Formula  Symmetry  Theory  Volume [Å³/atom]  measured
Pb2CdUO6  P2_1/c  r2SCAN  15  -
Th4P3S  R-3m  r2SCAN  25  -
CaPd2Al  P6_3/mmc  r2SCAN  19  -
La3Au4Zn4  Immm  r2SCAN  22  -
Li2CrSnF6  P1  r2SCAN+U  13  -
FeGa(BO3)2  R-3  r2SCAN+U  9  -
PmTb2HoN4  P2/m  r2SCAN  15  -
C20H16Cl2N2O4Zn2  P-1  r2SCAN+rVV10  10  volume 10.88 Å³/atom (100 K, diffraction)